Task: estimate the r2SCAN+rVV10 result for Ba3ClInS4 (I4/mcm) (remark: without LO-TO splitting).
Answer: ω_max(Γ) 358 cm⁻¹

Q: What does r2SCAN+U give for Ni5O16P4 (P-1) (remark: without LO-TO splitting)?
A: The ω_max(Γ) is 1206 cm⁻¹.

Q: What does r2SCAN+rVV10 give for BBaBiSe4 (P21/m) (remark: has imaginary modes; without LO-TO splitting)?
A: The ω_max(Γ) is 580 cm⁻¹.

Q: What does r2SCAN+rVV10 give for zero-dimensional perovskite Br6Cs4Sn (remark: without LO-TO splitting)?
A: The ω_max(Γ) is 123 cm⁻¹.

Task: estimate the DFT (r2SCAN) result for Bi3O11Ru3 (Pn-3) (remark: without LO-TO splitting).
Answer: ω_max(Γ) 686 cm⁻¹

Q: What does DFT (r2SCAN) give for Si2Ti3 (P4/mbm) (remark: without LO-TO splitting)?
A: The ω_max(Γ) is 460 cm⁻¹.

Q: What does r2SCAN+U give for CoF5La (C2/c) (remark: without LO-TO splitting)?
A: The ω_max(Γ) is 511 cm⁻¹.

Q: What does DFT (r2SCAN) give for CoGeY (Pnma) (remark: without LO-TO splitting)?
A: The ω_max(Γ) is 242 cm⁻¹.

Task: estimate the DFT (r2SCAN) result for LaCu2F6 (C2/m) (remark: without LO-TO splitting).
Answer: ω_max(Γ) 446 cm⁻¹

Task: estimate the DFT (r2SCAN) result for In2Li2S6Si (Cc) (remark: without LO-TO splitting).
Answer: ω_max(Γ) 566 cm⁻¹

Task: estimate the DFT (r2SCAN) result for FH3O4PRb (Pna21) (remark: without LO-TO splitting).
Answer: ω_max(Γ) 2853 cm⁻¹

Task: estimate the DFT (r2SCAN) result for Na3OsH7 (P42/mnm) (remark: without LO-TO splitting).
Answer: ω_max(Γ) 2188 cm⁻¹

Task: estimate the PBEsol+U result for O4RuSr (I41/a) (remark: without LO-TO splitting).
Answer: ω_max(Γ) 833 cm⁻¹

Task: estimate the DFT (r2SCAN) result for Bi2O2S (C2/c) (remark: has imaginary modes; without LO-TO splitting).
Answer: ω_max(Γ) 490 cm⁻¹

Task: estimate the r2SCAN+rVV10 result for Ag2F2O5P2 (C2/c) (remark: without LO-TO splitting).
Answer: ω_max(Γ) 1229 cm⁻¹

Task: estimate the r2SCAN+rVV10 result for Tl2O (R-3m) (remark: without LO-TO splitting).
Answer: ω_max(Γ) 410 cm⁻¹

Task: estimate the DFT (r2SCAN) result for Nb2InC MAX phase (P63/mmc) (remark: without LO-TO splitting).
Answer: ω_max(Γ) 624 cm⁻¹

Q: What does r2SCAN+rVV10 give for MnTe4Y2 (Fd-3m) (remark: without LO-TO splitting)?
A: The ω_max(Γ) is 199 cm⁻¹.

Task: estimate the r2SCAN+rVV10 result for C8H10MnN12 (P-1) (remark: without LO-TO splitting).
Answer: ω_max(Γ) 3526 cm⁻¹

Q: What does DFT (r2SCAN) give for BaO7P2Pt (Pnma) (remark: has imaginary modes; without LO-TO splitting)?
A: The ω_max(Γ) is 1247 cm⁻¹.

Q: What does r2SCAN+rVV10 give for BaCuSTe2Y (Cmcm) (remark: without LO-TO splitting)?
A: The ω_max(Γ) is 274 cm⁻¹.

Q: What does DFT (r2SCAN) give for AuBa2O6Y (Fm-3m) (remark: without LO-TO splitting)?
A: The ω_max(Γ) is 728 cm⁻¹.

Task: estimate the r2SCAN+rVV10 result for BaCuS3 (P21) (remark: without LO-TO splitting).
Answer: ω_max(Γ) 484 cm⁻¹

Q: What does r2SCAN+U give for AlVAsO6 (P42nm) (remark: without LO-TO splitting)?
A: The ω_max(Γ) is 839 cm⁻¹.

Task: estimate the DFT (r2SCAN) result for GaMgS4Sc (Pnma) (remark: without LO-TO splitting).
Answer: ω_max(Γ) 406 cm⁻¹

Task: estimate the DFT (r2SCAN) result for silver(I) fluorosulfate (P21) (remark: without LO-TO splitting).
Answer: ω_max(Γ) 1309 cm⁻¹

Task: estimate the r2SCAN+rVV10 result for chromium thiophosphate (P-1) (remark: without LO-TO splitting).
Answer: ω_max(Γ) 637 cm⁻¹
As measured, CrPS4 (C2/m) has a highest zone-centre phonon of 610 cm⁻¹ (single crystal, Raman scattering at room temperature).

Task: estimate the DFT (r2SCAN) result for La2Ti2O7 (C2/m) (remark: without LO-TO splitting).
Answer: ω_max(Γ) 846 cm⁻¹

Task: estimate the DFT (r2SCAN) result for O6Ru2Sr (P63/mcm) (remark: without LO-TO splitting).
Answer: ω_max(Γ) 651 cm⁻¹
In experiments on O6Ru2Sr (layered hexagonal, Ru honeycomb, P-31m), the highest zone-centre phonon is 632.5 cm⁻¹ (powder, 300 K, polarized Raman).

Task: estimate the DFT (r2SCAN) result for Ni2VAl (Fm-3m) (remark: without LO-TO splitting).
Answer: ω_max(Γ) 340 cm⁻¹

Q: What does DFT (r2SCAN) give for Al2BaZn2 (I4/mmm) (remark: without LO-TO splitting)?
A: The ω_max(Γ) is 223 cm⁻¹.

Task: estimate the r2SCAN+rVV10 result for vacancy-ordered double perovskite rubidium hexachloropalladate (remark: without LO-TO splitting).
Answer: ω_max(Γ) 341 cm⁻¹